Simulation summary

Formula & Space group & System & Theory & Mean atomic volume [Å^3/atom] & experiment \\
\hline
ordered YSn$_{0.5}$Ge$_{0.5}$ & #12 & 2 + 2 superlattice & PBEsol & 24.3 & - \\
Mo$_4$IrRhCo$_2$ intermetallic & #129 & 2 + 2 superlattice & r2SCAN & 13.7 & - \\
HgCN$_2$ (mercuric cyanamide) & #166 & - & PET-MAD-S 1.6 (machine-learned potential) & 14.0 & HgCN2 (P21/c): volume 15.25 Å³/atom (diffraction) \\
ordered SrAl$_{0.5}$In$_{0.5}$Bi$_2$ & #51 & 2 + 2 superlattice & r2SCAN+D4 & 30.1 & - \\